Simulation summary

We ran HSE06 hybrid DFT on a (10-11) slab of tungsten telluride W3Te4 (~14 Å thick) and found that its calculated bandgap energy is 0.00 eV. When a nanosheet of ordered W0.4Mo0.6S1.8Se0.2 [Cm] (1L) is calculated with HISS+SOC, the calculated bandgap energy is 2.01 eV. When intermetallic CaLa2Zn3 [P4/mmm] is calculated with HSE06 hybrid DFT, the calculated bandgap energy is 0.00 eV. When an intermetallic Rh3Ga(111) slab [Pm-3m] (6.6 Å thick film) is calculated with HSE06 hybrid DFT, the calculated bandgap energy is 0.00 eV. When a nanosheet of Sb2SSeTe [Cm] (number of layers: 2) is calculated with r²SCAN+D3(BJ), the calculated bandgap energy is 0.41 eV. We ran HSE06 hybrid DFT on an α-TeO2(101) slab (8.1 Å thick film) and found that its calculated bandgap energy is 3.44 eV. In the lab, bulk TeO2 (P43212) shows a band gap of 3.69 eV (powder, 295 K, diffuse reflectance). We ran GGA-PBEsol on the (110) surface of VTiSi4 [F222] (6.0 Å film) and found that its calculated bandgap energy is 0.00 eV. We ran HSE06+D3 on a sheet of Sn2SSe3 [Cm] (1 layer) and found that its calculated bandgap energy is 1.63 eV. We ran optB88-vdW on ordered Hf0.5Zr0.5Si [Pmc2_1] and found that its calculated bandgap energy is 0.00 eV. We ran optB88-vdW on the potassium gallium selenide KGaSe2 [C2/c] and found that its calculated bandgap energy is 2.39 eV. We ran HSE06 hybrid DFT on a L21 Zr2TiAl(110) slab (7.2 Å thick film) and found that its calculated bandgap energy is 0.00 eV. When the (11-20) surface plane of calcium platinum phosphide CaPtP [P-6m2] (4.0 Å thick film) is calculated with HISS, the calculated bandgap energy is 0.00 eV. When a (100) slab of strontium copper zinc germanide SrCuZnGe2 (~9 Å thick, indexed on the ordered crystal's axes, outermost Zn replaced by Ag) is calculated with GGA-PBEsol, the calculated bandgap energy is 0.00 eV. We ran HSE06 hybrid DFT on Cu2PdCo4Ni [P4/mmm] and found that its calculated bandgap energy is 0.00 eV. We ran DFT-LDA on a (001) slab of calcium titanium fluoride CaTiF6 (≈8 Å thick, F → Cl substitution at the outermost F sites) and found that its calculated bandgap energy is 3.25 eV. When intermetallic ScPd4Ga2Al [R-3m] is calculated with GGA-PBEsol, the calculated bandgap energy is 0.00 eV. When an intermetallic Nb2Fe(100) slab [I4/mcm] (6.0 Å thick film) is calculated with HSE06 hybrid DFT, the calculated bandgap energy is 0.00 eV. When an intermetallic Mg2Au3Ag4(100) slab [C2/m] (8.7 Å thick film) is calculated with HSE06 hybrid DFT, the calculated bandgap energy is 0.00 eV. We ran MS1 on the (001) surface plane of vanadium phosphide VP4 [C2/c] (8.1 Å thick film) and found that its calculated bandgap energy is 0.00 eV. When the (010) surface of Hf2NiGe2 [C2/m] (5.9 Å film) is calculated with SG4, the calculated bandgap energy is 0.00 eV. When a nanosheet of SbSeCl [P3m1] (number of layers: 2) is calculated with HSE12, the calculated bandgap energy is 1.30 eV. We ran CAM-B3LYP on wurtzite ZnTe [P6_3mc] and found that its calculated bandgap energy is 4.76 eV. As measured, ZnTe (P63mc) has a band gap of 2.3 eV (nanostructure, micro-photoluminescence of single nanowires at room temperature). When a NaTmS2O8(010) slab [P2_1/m] (3.4 Å thick film) is calculated with HISS, the calculated bandgap energy is 4.69 eV. We ran vdW-DF-C09 on SnPbGe5Se5Te2 [Imm2] (remark: doubtful: the gap is so narrow that the bands may be crossed or inverted) and found that its calculated bandgap energy is 0.12 eV. When the (010) surface of MgHg4STe4 [Imm2] (9.1 Å film) is calculated with HSE06 hybrid DFT, the calculated bandgap energy is 1.49 eV. When InGeTe3 [P-31m] is calculated with r²SCAN+D3(BJ), the calculated bandgap energy is 0.77 eV. When the zirconium gold gallium nitride Zr4AuGaN2 [P-6m2] is calculated with HSE06 hybrid DFT, the calculated bandgap energy is 0.00 eV. When InAl4Sb5 [I-4m2] is calculated with MGGAC, the calculated bandgap energy is 1.79 eV. We ran DFT-LDA on the (100) surface plane of rubidium silver gallium fluoride RbAgGaF6 [C2] (11.5 Å thick film) (remark: doubtful: the gap is so narrow that the bands may be crossed or inverted) and found that its calculated bandgap energy is 0.07 eV. We ran HSE06+D3 on a nanosheet of CaSb2F12 [P-1] (1L) and found that its calculated bandgap energy is 7.60 eV. We ran HSE06 hybrid DFT on an intermetallic Fe4Pt5Ni(110) slab [P4/mmm] (7.6 Å thick film) and found that its calculated bandgap energy is 0.00 eV. We ran r²SCAN+SOC on intermetallic CaIr2RhAl4 [R-3m] and found that its calculated bandgap energy is 0.00 eV.